Within DFT-r2SCAN, ScFeH4 [Cmcm] is found to have a largest atomic magnetic moment of 0.82 μ_B, a net magnetization of 0.27 T, a magnitude of the spin polarization at the Fermi level of 100 % and a FM stabilisation energy against the most favourable competing order of 6 meV per magnetic atom.

tetragonal GeVO4 [I41md] was studied in r2SCAN+U, where its calculated density equals 5.43 g/cm3 and its energy above the convex hull of competing phases equals -9 meV per atom.

Mo2GaC MAX phase was studied in DFT-PBE, where its volume equals 13.4 Å3/atom.

Within DFT-r2SCAN, tetragonal Ti4Ta2Tc3 [I4mm] is found to have a calculated density of 9.88 g/cm3, an energy above the convex hull of competing phases of 51 meV per atom, an atomization energy per atom of 6.31 eV/atom and a DOS at the Fermi level of 0.88 per eV per atom.

Within r2SCAN+U, tetragonal MgCoO2 [P4/mmm] is found to have a largest atomic magnetic moment of 2.57 μ_B, a net magnetization of 0.00 T and a FM stabilisation energy against the most favourable competing order of -89 meV per magnetic atom.

hexagonal BaCo2In9 [P6/mmm] was studied in DFT-r2SCAN, where its calculated density equals 7.59 g/cm3, its energy above the convex hull of competing phases equals 15 meV per atom, its atomization energy per atom equals 2.96 eV/atom and its DOS at the Fermi level equals 0.18 per eV per atom.

CdNi2O3 [P-3m1] (start: HSE06) was studied in spin-polarised G₀W₀@HSE06, where its energy of the lowest unoccupied d state relative to the CBM (G0W0 on HSE06) equals 1.91 eV.

Within a calculation of Ce³⁺'s light (PBEsol ΔSCF and a learned potential's force constants), monoclinic Lu4B2O9 [P21/c] is found to have a width of each of the two Ce³⁺ emission bands at 300 K of 192 meV.

K2BaMgBi2 [Pmc21] was studied in r2SCAN+rVV10, where its calculated density equals 4.90 g/cm3, its energy above the convex hull of competing phases equals 11 meV per atom and its atomization energy per atom equals 2.60 eV/atom.

Ba3Ti2Tc2O11 [P2/m] was studied in r2SCAN+U, where its largest atomic magnetic moment equals 1.13 μ_B, its net magnetization equals 0.00 T and its FM stabilisation energy against the most favourable competing order equals -400 meV per magnetic atom.

Within DFT-r2SCAN, hexagonal UPd2Al3 [P6/mmm] is found to have a formation energy from the elements of -0.71 eV/atom.

LiTbS2 [R-3m] was studied in DFT-r2SCAN (remark: 4f moments left out), where its total magnetic moment per atom equals 0.00 μ_B/atom.